Computed values

Crystal, Symmetry, Case, Theory, Remark, Result, experiment
Fe2Ni, "I4/mmm, no. 139", "Cr on the Fe site, under -2% of biaxial strain in the (001) plane, 10% Cr", DFT (PBE), doubtful, lattice parameter a 2.439 angstrom; cell length c 11.30 angstrom; average nearest-neighbor distance at the 12-coordinate dopant site 2.517 angstrom; relative change in mean atomic volume 0.019 %, -
TaNbC2, R-3m, -, DFT (PBE), -, lattice parameter a 3.168 angstrom; cell length c 15.53 angstrom, -
orthorhombic InS, -, -, DFT (PBEsol), -, lattice parameter a 4.370 angstrom; lattice constant b 10.66 angstrom; cell length c 3.941 angstrom; ρ 5.316 g cm⁻³; mean nearest-neighbour distance 2.514 angstrom; separation of the closest pair of atoms 2.514 angstrom, "a = 4.443, b = 10.642, c = 3.94 Å (diffraction, on the paper's own axes), density = 5.2 g/cm³ (orthorhombic, 298 K)"
Al2NP, "Cm, no. 8", "O on the P site, under -2.25% of biaxial strain in the (10-10) plane (on the ordered crystal's own axes), 1 in 8", DFT (PBE), -, lattice parameter a 6.045 angstrom; lattice constant b 3.411 angstrom; cell length c 5.664 angstrom; average nearest-neighbor distance at the 4-coordinate dopant site 2.034 angstrom; relative change in mean atomic volume -1.599 %, -
HfWN, P31m, -, DFT-LDA, -, lattice parameter a 5.234 angstrom; cell length c 4.941 angstrom, -
A15 V3Si, -, -, DFT (PBE), -, lattice parameter a 4.702 angstrom, a = 4.72 Å (powder)
Zn6S2Se3Te, "Pm, no. 6", -, r2SCAN meta-GGA, -, lattice parameter a 6.919 angstrom; lattice constant b 3.998 angstrom; cell length c 9.777 angstrom, -
Cd2SnS2Se, "I4mm, no. 107", "Ag on the Sn site, 1 in 5", DFT (PBEsol), -, lattice parameter a 3.923 angstrom; cell length c 16.60 angstrom; average nearest-neighbor distance at the 6-coordinate dopant site 2.752 angstrom; relative change in mean atomic volume -2.435 %, -
Se, "P3121, no. 152", "substitutional Br impurity, 1 in 27", DFT (PBEsol), -, lattice parameter a 4.100 angstrom; cell length c 5.099 angstrom; average nearest-neighbor distance at the 2-coordinate dopant site 2.832 angstrom; relative change in mean atomic volume 1.982 %, -
Nb2Cd3P4, "P-43m, no. 215", "Mg on the Cd site, 1 in 12", r2SCAN meta-GGA, -, lattice parameter a 5.833 angstrom; average nearest-neighbor distance at the 4-coordinate dopant site 2.496 angstrom; relative change in mean atomic volume -0.282 %, -
PtS2, "Pnnm, no. 58", -, DFT (PBEsol), -, lattice parameter a 5.253 angstrom; lattice constant b 5.443 angstrom; cell length c 3.676 angstrom; ρ 8.191 g cm⁻³; mean nearest-neighbour distance 2.382 angstrom; separation of the closest pair of atoms 2.382 angstrom, PtS2 (P-3m1): density = 7.66 g/cm³ (298 K)
ZnGeO3 ilmenite, -, "Ga on the Zn site, 1 in 8", DFT (PBE), -, lattice parameter a 5.072 angstrom; cell length c 14.09 angstrom; average nearest-neighbor distance at the 3-coordinate dopant site 1.979 angstrom; relative change in mean atomic volume 1.085 %, -
CoPtSi2, "Pmn21, no. 31", -, DFT (PBEsol), -, lattice parameter a 3.423 angstrom; lattice constant b 5.244 angstrom; cell length c 5.872 angstrom, -
ordered W0.5Mo0.5N, "P3m1, no. 156", -, DFT (PBEsol), -, lattice parameter a 2.909 angstrom; cell length c 6.310 angstrom, -
cubic antiperovskite Sr3PbO, -, "F on the O site, 1 in 7", DFT (PBE), -, lattice parameter a 5.224 angstrom; average nearest-neighbor distance at the 6-coordinate dopant site 2.721 angstrom; relative change in mean atomic volume 1.206 %, -
TiTaSi4, "C2, no. 5", "Mo on the Ti site, 1 in 5", r2SCAN meta-GGA, -, lattice parameter a 3.526 angstrom; lattice constant b 13.84 angstrom; cell length c 3.564 angstrom; average nearest-neighbor distance at the 10-coordinate dopant site 2.652 angstrom; relative change in mean atomic volume 0.227 %, -